First-principles data

We ran GGA-PBEsol on TaWMo2C4 in P-6m2 (-3% uniaxial strain along [1-100]) and found that its mean transverse strain is 1.213 %. We ran GGA-PBE on cubic trilithium bismuthide and found that its electron effective mass is 0.34 m_e. When Al$_{3}$BP$_{4}$ in R3m, rhombohedral is calculated with DFT-LDA, the hole mass (harmonic mean over directions) is 0.342 m_e. We ran GGA-PBEsol on ordered Ga$_{0.5}$Al$_{0.5}$As$_{0.5}$Sb$_{0.5}$ in Pmm2, orthorhombic (-3% isotropic strain within the (001) plane) and found that its energy relative to the unstrained cell is 14.74 meV/atom and its mean in-plane stress, positive in tension is -3.150 GPa. When defect chalcopyrite HgAl$_{2}$S$_{4}$ (keeping the HgGa$_{2}$S$_{4}$ lattice) is calculated with r²SCAN, the electron effective mass is 0.28 m_e. When yttrium gallium aluminum nitride (YGaAl$_{2}$N$_{4}$) in C2/m, monoclinic (+1% uniaxial deformation along [100], cell otherwise fixed) is calculated with DFT-LDA, the electron effective mass is 0.43 m_e. We ran GGA-PBE on ordered Sc$_{0.25}$Ga$_{0.25}$Al$_{0.5}$N in P$\bar{4}$2m, tetragonal (+2.25% [001]/[100] shear strain) (remark: doubtful) and found that its hole mass (harmonic mean over directions) is 2.178 m_e. When sodium lanthanum zirconium oxide (NaLaZr$_{2}$O$_{6}$) in P4/mmm, tetragonal (keeping the NaLaTi$_{2}$O$_{6}$ lattice) is calculated with GGA-PBEsol, the electron effective mass is 0.51 m_e. We ran GGA-PBEsol on barium aluminum zirconium oxide (BaAl$_{2}$ZrO$_{6}$) in P4/mmm, tetragonal and found that its lowest optical phonon at the zone centre (negative if imaginary) is -254.7 cm⁻¹. When B2 CoAl in Pm-3m is calculated with r²SCAN, the bulk modulus is 199 GPa. In the lab, it shows a bulk modulus of 162 GPa (CsCl type). We ran PET-OMat-S (machine-learned potential) on CoPd3Ge2 in Amm2 and found that its bulk modulus is 130 GPa. We ran DFT-LDA on InAlNSb in P3m1, trigonal and found that its theoretical band gap is 0.00 eV. We ran SCAN on Hf3Ti4N7 in R-3m and found that its density of states within about 0.4 eV of the Fermi level is 0.362 states/eV per atom. When Ruddlesden-Popper Sr2TiO4 in I4/mmm (at 5 GPa) is calculated with HSE, the theoretical band gap is 3.52 eV. In experiments on Sr2TiO4 (I4/mmm) at ambient pressure, the band gap is 3.25 eV (powder, photoelectrochemical photocurrent spectrum). We ran DFT-LDA on an atomically thin sheet of BiSb$_{3}$Se$_{6}$ and found that its theoretical band gap is 0.49 eV. We ran HSE06@PBE on ordered Mg$_{0.375}$Cd$_{0.625}$S$_{0.875}$Se$_{0.125}$ in P3m1, trigonal (keeping the Mg$_{3}$Zn$_{5}$S$_{7}$Se lattice) and found that its theoretical band gap is 2.47 eV. We ran PET-MAD-S 1.6 (machine-learned potential) on Y$_{2}$PCl$_{3}$ in P4/mmm, tetragonal and found that its elastic constant C44 is 13.20 GPa. When SrB6 in Pm-3m (-0.8% uniaxial strain along [110]) is calculated with PET-OMAD-S (machine-learned potential) (remark: without LO-TO splitting), the highest zone-center phonon is 1192 cm-1. When ordered GaAs$_{0.75}$Sb$_{0.25}$ in Amm2, orthorhombic is calculated with WC, the volume is 24.6 Å³/atom. We ran GGA-PBEsol on ordered Hg$_{0.25}$Zn$_{0.75}$S$_{0.5}$Te$_{0.5}$ in P3m1, trigonal and found that its lattice constant a is 4.133 Å, its lattice constant c is 27.14 Å, its density is 5.925 g/cm³, its mean distance to the nearest neighbour is 2.454 Å, its shortest distance from Te to its first shell of neighbours is 2.581 Å and its longest distance from Te to its first shell of neighbours is 2.785 Å. When a sheet of WVSe2Te2 (on the lattice of WMoSe2Te2) is calculated with GGA-PBE, the density of states within about 0.2 eV of the Fermi level is 0.515 states/eV per atom. We ran GGA-PBEsol on ordered Hf$_{0.5}$Ti$_{0.5}$ in C2, monoclinic and found that its lattice constant a is 9.456 Å, its lattice constant b is 5.161 Å, its lattice constant c is 5.668 Å, its density is 9.788 g/cm³, its mean distance to the nearest neighbour is 2.861 Å and its β of the conventional cell is 123.6 °. We ran GGA-PBEsol on Ga7N2P3As2 in Cm and found that its theoretical smallest direct gap is 0.432 eV. When ordered K$_{0.5}$Rb$_{0.5}$Au in Fm$\bar{3}$m, cubic is calculated with GGA-PBE, the volume is 34.8 Å³/atom.